Simulation summary

Compound & Symmetry & Functional & Volume per atom [Å³ per atom] & expt. \\
\hline
orthorhombic Ta$_{5}$Ti$_{5}$Si$_{6}$ & Amm2 & r²SCAN & 15.3 & - \\
monoclinic NpCoI$_{6}$ & C2/m & r2SCAN+U+rVV10 & 39.4 & - \\
orthorhombic Zn$_{3}$PdHf$_{2}$ & Fmmm & r²SCAN & 16.6 & - \\
orthorhombic TaAgO$_{3}$ & Pnma & r²SCAN & 12.1 & TaAgO3 (R3c): volume 12.10 Å³/atom (diffraction) \\
monoclinic AgPd$_{8}$Ni$_{2}$ & C2/m & r²SCAN & 14.5 & - \\
monoclinic Y$_{6}$SiAs$_{2}$Te$_{3}$ & C2/m & r2SCAN+rVV10 & 26.8 & - \\
monoclinic YBaBO$_{4}$ & P2$_{1}$/m & r²SCAN & 12.8 & - \\
monoclinic Mg$_{3}$K$_{2}$O$_{4}$ & C2/c & r²SCAN & 14.7 & - \\
monoclinic Co$_{2}$Sr$_{2}$Ge$_{2}$C & C2/m & r²SCAN & 19.0 & - \\
triclinic V$_{2}$FeO$_{6}$ & P1 & r2SCAN+U & 15.0 & - \\
orthorhombic PdFe$_{5}$ & Cmmm & r²SCAN & 12.5 & - \\
tetragonal YbEuH$_{2}$Br$_{2}$ & P4mm & r²SCAN & 20.2 & - \\